{"compound": "Ge3Ga2Te6", "space_group": "R3m", "method": "DFT-r2SCAN", "average DOS within approximately ±0.4 eV of the Fermi level [states/eV per atom]": 0.277}
{"compound": "Ag4Rh", "space_group": "I4/m", "method": "DFT-PBEsol", "average DOS within approximately ±0.4 eV of the Fermi level [states/eV per atom]": 0.569}
{"compound": "Fe2Ba3O6", "space_group": "I4/mmm", "method": "DFT (LDA)", "remark": "doubtful", "average DOS within approximately ±0.4 eV of the Fermi level [states/eV per atom]": 0.458}
{"compound": "copper gallium oxide", "space_group": "P3m1", "system": "-0.5% biaxial strain in the (0001) plane", "method": "PBE+D3(BJ)", "average DOS within approximately ±0.4 eV of the Fermi level [states/eV per atom]": 0.385, "degree of spin polarisation around EF [%]": -21.29, "maximum local spin moment [μB]": 0.287}
{"compound": "CuMnSb", "space_group": "I-4m2", "system": "-1.5% uniaxial strain along [100]", "method": "DFT-PBE", "average DOS within approximately ±0.4 eV of the Fermi level [states/eV per atom]": 0.320, "maximum local spin moment [μB]": 4.306, "experiment": "CuMnSb (F-43m): ordered moment = 3.9 μB (for Mn, at a low temperature, by neutron diffraction, on a powder and a single crystal)"}
{"compound": "In4Ga2N3As3", "space_group": "Cm", "method": "DFT-PBEsol", "average DOS within approximately ±0.4 eV of the Fermi level [states/eV per atom]": 0.151}
{"compound": "ScFe3Pt3P4", "space_group": "Amm2", "system": "spins ferromagnetic", "method": "DFT-PBE", "average DOS within approximately ±0.4 eV of the Fermi level [states/eV per atom]": 0.528, "degree of spin polarisation around EF [%]": -5.22, "maximum local spin moment [μB]": 0.804}
{"compound": "In4La3Cl", "space_group": "I4/mcm", "method": "r²SCAN+rVV10", "average DOS within approximately ±0.4 eV of the Fermi level [states/eV per atom]": 0.366}
{"compound": "ZnSb2", "space_group": "Pa-3", "method": "optB88-vdW", "average DOS within approximately ±0.4 eV of the Fermi level [states/eV per atom]": 0.547}
{"compound": "MnTa4S8", "space_group": "P63/mmc", "method": "DFT-PBE", "remark": "doubtful", "average DOS within approximately ±0.4 eV of the Fermi level [states/eV per atom]": 0.357, "degree of spin polarisation around EF [%]": 24.99}
{"compound": "MoB2", "space_group": "P63/mmc", "system": "+2.25% uniaxial strain along [1-100]", "method": "DFT-PBE", "average DOS within approximately ±0.4 eV of the Fermi level [states/eV per atom]": 0.285}
{"compound": "ZrHfAl4C5", "space_group": "R3m", "method": "revTPSS", "average DOS within approximately ±0.4 eV of the Fermi level [states/eV per atom]": 0.155}
{"compound": "manganese(II,III) oxide", "space_group": "I41/amd", "system": "+1% biaxial strain in the (100) plane", "method": "DFT-PBEsol", "remark": "not the ground state", "average DOS within approximately ±0.4 eV of the Fermi level [states/eV per atom]": 0.256, "degree of spin polarisation around EF [%]": 45.61, "maximum local spin moment [μB]": 3.800, "strain energy [meV atom⁻¹]": 1.469, "average in-plane stress (tensile positive) [GPa]": 2.291, "experiment": "Mn3O4 (I41/amd): ordered moment = 4.65 μB (for Mn, the largest, on the Mn²⁺ site, at 4.2 K, by neutron diffraction)"}
{"compound": "WSnS4", "space_group": "Imma", "system": "+1% uniaxial strain along [010], other dimensions held", "method": "DFT-r2SCAN", "average DOS within approximately ±0.4 eV of the Fermi level [states/eV per atom]": 0.357, "strain energy [meV atom⁻¹]": 0.358, "uniaxial tensile stress (negative in compression) [GPa]": 0.484}
{"compound": "Si7C6Ge", "space_group": "Cm", "method": "r²SCAN+D3(BJ)", "average DOS within approximately ±0.4 eV of the Fermi level [states/eV per atom]": 0.109}
{"compound": "HgBa2Ca2Fe3O8", "space_group": "P4/mmm", "method": "DFT-PBEsol", "average DOS within approximately ±0.4 eV of the Fermi level [states/eV per atom]": 0.414, "degree of spin polarisation around EF [%]": -49.65, "maximum local spin moment [μB]": 2.746}
{"compound": "Fe2PtPdNi8", "space_group": "P2/m", "method": "DFT-PBE", "average DOS within approximately ±0.4 eV of the Fermi level [states/eV per atom]": 1.097, "degree of spin polarisation around EF [%]": -57.81, "maximum local spin moment [μB]": 2.952}
{"compound": "NbTiC2", "space_group": "Imma", "method": "MS2", "average DOS within approximately ±0.4 eV of the Fermi level [states/eV per atom]": 0.310}
{"compound": "TaNb3Se8", "space_group": "C2/m", "system": "at 5 GPa", "method": "LAK", "average DOS within approximately ±0.4 eV of the Fermi level [states/eV per atom]": 0.615}
{"compound": "TiWO4", "space_group": "Pmmm", "method": "DFT-r2SCAN", "average DOS within approximately ±0.4 eV of the Fermi level [states/eV per atom]": 0.445}
{"compound": "NbW4Ge3Si7", "space_group": "Cm", "method": "DFT-PBE", "average DOS within approximately ±0.4 eV of the Fermi level [states/eV per atom]": 0.245}
{"compound": "BiSnIn4Au6", "space_group": "C2/m", "system": "-1.2% biaxial strain in the (010) plane", "method": "DFT-r2SCAN", "average DOS within approximately ±0.4 eV of the Fermi level [states/eV per atom]": 0.376}
{"compound": "HfTaTi2O8", "space_group": "Cmmm", "method": "TPSS", "remark": "doubtful", "average DOS within approximately ±0.4 eV of the Fermi level [states/eV per atom]": 0.312, "degree of spin polarisation around EF [%]": 67.65}
{"compound": "Si8CGe7", "space_group": "Amm2", "system": "+2% uniaxial strain along [100], other dimensions held", "method": "DFT-PBE", "average DOS within approximately ±0.4 eV of the Fermi level [states/eV per atom]": 0.066}